Computed values

We ran r²SCAN on Y2Si (#63) and found that its cell length a is 4.186 angstrom, its lattice parameter b is 11.66 angstrom, its unit-cell parameter c is 6.423 angstrom, its D_calc is 4.362 g/cm^3 and its average nearest-neighbor distance ⟨dNN⟩ is 2.935 angstrom.
We ran rVV10 on ZrSiTe (#129) and found that its density of electronic states g(E) within roughly 0.4 eV on either side of the Fermi level is 0.252 states/eV per atom and its highest zone-center phonon frequency of the computed cell is 323.3 cm-1.
We ran PBEsol+DMFT on Gd2CoIr5Pt4 (#71) (remark: 4f levels left out) and found that its theoretical VBM–CBM gap is 0.00 eV.
When ilmenite-type NaNbO3 (#148) (under biaxial strain of -2% in the (0001) plane) is calculated with GGA-PBEsol, the static εr is 14.1. Measurements on unstrained NaNbO3 (Pbcm) find a static permittivity of 600 (single crystal).
When MgHgZn2Se4 (#115) (under biaxial strain of -4.5% in the (001) plane) is calculated with r²SCAN50 (remark: doubtful: differences from other cells or methods may come from unequal k-meshes, smearings or other settings), the theoretical VBM–CBM gap is 4.03 eV.
When GaAlS2Se (#8) (-1.2% strain applied along the [010] axis) is calculated with DFT-LDA, the strain-induced change in total energy is 1.053 meV atom⁻¹ and the stress along the uniaxial loading direction (positive for tension) is -1.193 GPa.
When VZn3Cu2 (P4/mmm) is calculated with MS-PBEl, the atomic volume is 12.8 Å^3/atom.
When IrAgCu3 (#8) is calculated with HSE12s, the theoretical VBM–CBM gap is 0.00 eV.
When HfPtNiIn (F-43m) is calculated with GGA-PBEsol, the elastic stiffness coefficient c44 is 75.04 GPa and the Poisson's ratio (Hill) is 0.396.
When RuAuO3 (#47) is calculated with DFT-LDA, the theoretical VBM–CBM gap is 0.00 eV.
We ran r²SCAN+D3(BJ) on Pd3Ag (#139) and found that its atomic volume is 15.2 Å^3/atom.
We ran B3LYP on K2ZnGeCl6 (R3) (+1.5% biaxial strain in the (10-10) plane) and found that its theoretical VBM–CBM gap is 5.20 eV.
We ran HSE on ordered Sc0.625Al0.375N (#47) and found that its atomic volume is 10.3 Å^3/atom.
We ran MS-B86bl on NbGa (Cmmm) and found that its E_form is -0.31 eV atom⁻¹.
When ordered ZnS0.25Se0.75 (#8) is calculated with GW (G0W0 from HSE06), the theoretical minimum direct band gap is 3.083 eV.
When BiSI (#12) is calculated with r²SCAN+D3(BJ), the theoretical minimum direct band gap is 1.951 eV. As measured, BiSI (Pnma) has a smallest direct gap of 1.63 eV (room-temperature photoluminescence peak).